{"formula": "rhombohedral lanthanum aluminium oxide", "case": "+1.6% uniaxial strain parallel to [1-100]", "xc": "DFT-LDA", "remark": "without LO-TO splitting", "highest Γ-point phonon frequency [1/cm]": 766}
{"formula": "trigonal MgCoO2", "sg": "P3m1", "xc": "rigid-ion Morse (force field)", "remark": "not the ground state", "elastic stiffness constant C44 [GPa]": 40.00, "Poisson's ratio νH in the Hill approximation": 0.377, "aggregate compressional wave velocity VP [km/s]": 6.327, "transverse acoustic velocity vT in polycrystalline form [km/s]": 2.810, "Debye temperature from elastic constants [K]": 412.1}
{"formula": "cubic Pt (platinum)", "sg": "Fm-3m", "xc": "GGA-PBEsol", "volume per atom [Å3/atom]": 15, "expt.": "volume 15.09 Å³/atom (diffraction)"}
{"formula": "tetragonal ordered Hf0.5Zr0.5O2", "sg": "P-4m2", "case": "pressurized to 20 GPa", "xc": "GW (G0W0 from PBE)", "computed smallest valence-to-conduction band gap at the same k-point [eV]": 6.010}
{"formula": "tetragonal InPb4Te5", "sg": "I4/mmm", "case": "[100] axis strained by -3%, remaining dimensions unchanged", "xc": "GGA-PBEsol", "remark": "doubtful: the k-mesh, or the interpolation on it, may be too coarse", "electronic density of states near the Fermi level (within about 0.2 eV) [states/eV per atom]": 0.149}
{"formula": "M'-YTaO4", "sg": "P2/c", "case": "+0.5% uniaxial strain along [010]", "xc": "GGA-PBE", "volume per atom [Å3/atom]": 13, "expt.": "unstrained YTaO4 (P2/c): volume 12.22 Å³/atom (diffraction)"}
{"formula": "monoclinic Au2CuSn3", "sg": "C2/m", "xc": "r2SCAN+rVV10", "electronic density of states near the Fermi level (within about 0.4 eV) [states/eV per atom]": 0.334}
{"formula": "trigonal ordered Cd0.5Hg0.5S", "sg": "P3m1", "case": "+1% uniaxial strain parallel to [11-20]", "xc": "DFT-LDA", "computed smallest valence-to-conduction band gap at the same k-point [eV]": 0.176}
{"formula": "tetragonal rutile tin(IV) oxide", "case": "(001) in-plane biaxial strain of +2.4%", "xc": "HSE06@PBE", "computed smallest valence-to-conduction band gap at the same k-point [eV]": 2.486, "expt.": "unstrained SnO2 (P42/mnm): band gap 3.54 eV"}
{"formula": "trigonal tellurium", "sg": "P3_221", "case": "-1.6% uniaxial strain parallel to [1-100]", "xc": "GGA-PBEsol", "lowest optical phonon frequency at Γ (imaginary shown as negative) [1/cm]": 78.23}
{"formula": "tetragonal ordered PtNiGe0.5Si1.5", "sg": "P4mm", "case": "(001) in-plane biaxial strain of +1%", "xc": "GGA-PBE", "volume per atom [Å3/atom]": 14}
{"formula": "SmMn2Si2", "sg": "I4/mmm", "case": "-1% biaxial strain in the (001) plane", "xc": "MACE-MPA-0 (machine-learned potential)", "volume per atom [Å3/atom]": 16}
{"formula": "tetragonal Mn3Ag2Cu5", "sg": "P4/mmm", "case": "(001) in-plane biaxial strain of +1.6%", "xc": "GGA-PBEsol", "total magnetic moment per atom [μ_B/atom]": 1.1}
{"formula": "Si2GeSn", "sg": "P-4m2", "xc": "HSE", "computed smallest valence-to-conduction band gap at the same k-point [eV]": 0.875}
{"formula": "orthorhombic K2NaGaAs2", "sg": "Ibam", "case": "under biaxial strain of -3% in the (001) plane, other dimensions fixed", "xc": "PET-OMat-S (machine-learned potential)", "energy relative to the unstrained structure [meV per atom]": 8.366, "average in-plane stress (tensile positive) [GPa]": -1.738}
{"formula": "tetragonal Nb3Si", "sg": "I-4", "case": "(001) in-plane biaxial strain of -0.75%", "xc": "GGA-PBE", "a [Å]": 10.23, "c lattice constant [Å]": 5.185, "theoretical density [g/cc]": 7.513, "mean nearest-neighbour distance [Å]": 2.591, "minimum distance from Si to its nearest neighbors [Å]": 2.581, "longest Si bond length in the first coordination shell [Å]": 2.903, "expt.": "unstrained Nb3Si (hexagonal): density 7.8 g/cm³"}